WPd3 (I4/mmm), +2% uniaxial strain along [110], other dimensions held
functional: HISS
calculated band gap: 0.00 eV

Pd2AgGa (I4/mmm)
functional: r2SCAN-L
density of states within about 0.2 eV of the Fermi level: 0.256 states/eV per atom
mean Fermi velocity: 9.838 10⁵ m/s

chalcopyrite NaPN2 (I-42d)
functional: GAM
remark: without LO-TO splitting
highest zone-center phonon frequency: 1108 cm-1

L12 FePt3 (Pm-3m), -0.8% biaxial strain in the (001) plane
functional: MEAM (force field)
remark: not the ground state
volume: 14.1 Å³/atom
observed: unstrained FePt3 (Pm-3m): volume 14.42 Å³/atom (diffraction)